Computed values

Formula; Symmetry; System; Theory; Remark; Result; observed
cubic PbTiO3; -; -; r²SCAN+rVV10; -; "hole eff. mass (directional harmonic avg.) 0.448 mₑ; median of the optical transition energies 5.572 eV"; -
Ti2Cr2CN3; Cmm2, orthorhombic; under uniaxial strain of +1% in the [001] direction; r2SCAN; -; magnetic moment per atom 0.00 Bohr magnetons per atom; -
Y3ScGeBiSe2; Pm, monoclinic; -; r²SCAN+SOC; -; average volume per atom 25.5 Å³/atom; -
In2GaAl2BAs6; P1, triclinic; P1-ordered, unlike-pair fraction 60%; HSE06; -; calculated bandgap energy 0.78 eV; -
copper silicide (Cu8Si); I4/mmm, tetragonal; -; PET-OMAD-S (machine-learned potential); -; E_f -0.05 eV atom⁻¹; -
ScBi3Sb2Te9; P3m1, trigonal; under uniaxial strain of +0.5% in the [11-20] direction; rev-vdW-DF2; -; "E(ε) − E(0) 0.120 meV per atom; axial stress under uniaxial loading (tensile positive) 0.238 GPa"; -
Mo-Rh-Ga compound MoRh6Ga; P4/mmm, tetragonal; uniaxial [100] strain of +2.4%, laterally clamped; r²SCAN+SOC; -; D(E) averaged from about 0.2 eV below to about 0.2 eV above EF 0.639 states/eV per atom; -
MnP-type MoAs; -; shear strain of +2.25% between the [001] and [010] directions; WC; -; D(E) averaged from about 0.2 eV below to about 0.2 eV above EF 0.609 states/eV per atom; -
AuScO2; R-3m; -; PBEsol; -; static dielectric constant 15.0; -
coesite (SiO2); -; biaxial ε∥ = -0.8%, (010) plane; HSE06; -; "longest Si bond length in the first coordination shell 1.621 angstrom; out-of-plane strain normal to (010) 0.379 %"; -
PbMgSSe; R-3m, rhombohedral; R3m-ordered, unlike-pair fraction 12%; HSE06; -; ΔE vs. R-3m order 3.968 meV per atom; -
barium tungsten oxide (Ba2WO5); Pnma, orthorhombic; biaxial ε∥ = +1.5%, (001) plane; HSE06; -; calculated bandgap energy 4.30 eV; unstrained Ba2WO5 (Pnma): band gap 3.9 eV (powder, UV-vis diffuse reflectance)
Co-Cu-Al compound Co4Cu3Al; Cm, monoclinic; -; PBEsol; -; "lattice parameter a 8.269 angstrom; b lattice parameter 2.537 angstrom; cell length c 8.603 angstrom; mass per unit volume 8.505 g/cm³; mean nearest-neighbour distance 2.448 angstrom; conventional-cell β 101.3 degrees"; -
CsGeSbI6; P312; -; PBEsol; -; "stiffness matrix element C33 9.68 GPa; stiffness matrix element C44 4.11 GPa; Poisson's ratio νH in the Hill approximation 0.346; polycrystalline longitudinal sound velocity 1.865 km/s; transverse elastic wave velocity in the polycrystal 0.904 km/s; Debye characteristic temperature from elastic data 83.01 K"; -
Y-Ni-Al-Tl compound Y2Ni6AlTl3; C2/m, monoclinic; biaxial ε∥ = +3%, (100) plane; MS0; -; D(E) averaged from about 0.4 eV below to about 0.4 eV above EF 0.816 states/eV per atom; -
Y2FeAu; P4/mmm; +1.5% biaxial strain in the (001) plane; WC; doubtful; E(ε) − E(0) 3.508 meV per atom; -
In6N4PAs; P3m1, trigonal; (0001) plane strained biaxially by +2%, remaining dimensions unchanged; mBEEF; doubtful; E(ε) − E(0) 8.482 meV per atom; -
K4Ag3AuZr2S8; C2, monoclinic; uniaxial [001] strain of +1.6%, laterally clamped; HLE16; -; calculated bandgap energy 2.68 eV; -
molybdenum tungsten boride (MoWB4); R3m, rhombohedral; -; GAM; -; "D(E) averaged from about 0.4 eV below to about 0.4 eV above EF 0.273 states/eV per atom; ΔE relative to the R-3m ordered structure (14% unlike pairs) -0.398 meV per atom"; -
hcp Al; P63/mmc, hexagonal; -; HSE06; -; "D(E) averaged from about 0.2 eV below to about 0.2 eV above EF 0.356 states/eV per atom; ⟨vF⟩ 16.96 10⁵ m/s"; -
C4H12Br4FeP; F-43m, cubic; biaxial ε∥ = +1%, (001) plane; rVV10; -; "maximum atom-resolved spin moment 3.676 Bohr magnetons; E(ε) − E(0) 0.173 meV per atom; average in-plane stress (σxx + σyy)/2 (tensile > 0) 0.190 GPa"; -
neptunium rhodium germanide (NpRh2Ge2); I4/mmm, tetragonal; -; MACE-MPA-0 (machine-learned potential); -; E_f -0.55 eV atom⁻¹; -
Ca-Zn-Al-Sn compound Ca2Zn4AlSn3; C222, orthorhombic; -; LDA; doubtful; D(E) averaged from about 0.2 eV below to about 0.2 eV above EF 0.232 states/eV per atom; -
lead molybdenum oxide (PbMoO4); I41/a, tetragonal; at p = 16 GPa; r2SCAN; -; average volume per atom 12.8 Å³/atom; PbMoO4 (I41/a) at ambient pressure: volume 14.90 Å³/atom (diffraction)
Ta-Pt-Pd compound TaPt2Pd; Pmmn, orthorhombic; biaxial ε∥ = +1.6%, (001) plane; SevenNet-l3i5 (machine-learned potential); -; "E(ε) − E(0) 7.144 meV per atom; average in-plane stress (σxx + σyy)/2 (tensile > 0) 4.396 GPa"; -
W-Ni-Ga compound W6NiGa; Pm-3, cubic; -; PBEsol+DMFT; -; "max. long-lived d moment (PM state) 0.095 Bohr magnetons; maximum instantaneous local moment of a d shell 1.099 Bohr magnetons; quasi-particle mass in units of the bare band mass 1.096"; -
HfGeO4; Cmmm, orthorhombic; biaxial ε∥ = -3.6%, (100) plane; LAK; -; "median of the optical transition energies 11.11 eV; E(ε) − E(0) 55.84 meV per atom; average in-plane stress (σxx + σyy)/2 (tensile > 0) -23.60 GPa"; -
zirconium titanium nitride (ZrTi3N4); Cmmm, orthorhombic; -; WC; -; D(E) averaged from about 0.2 eV below to about 0.2 eV above EF 0.407 states/eV per atom; -
rubidium potassium sodium antimonide (RbKNaSb); P-6m2, hexagonal; -; SCAN; -; E_f -0.51 eV atom⁻¹; -
Al4ZrTi2O12; R-3; +1.5% uniaxial strain along [11-20]; PBEsol; -; average volume per atom 9.8 Å³/atom; -
Sc-Ag-In compound ScAgIn2; Fm-3m, cubic; -; r2SCAN; -; average volume per atom 21.2 Å³/atom; -
Co-In compound CoIn2; Fddd, orthorhombic; under uniaxial strain of +1.5% in the [001] direction; HSE06; -; average volume per atom 18.1 Å³/atom; unstrained CoIn2 (Fddd): volume 18.46 Å³/atom (diffraction)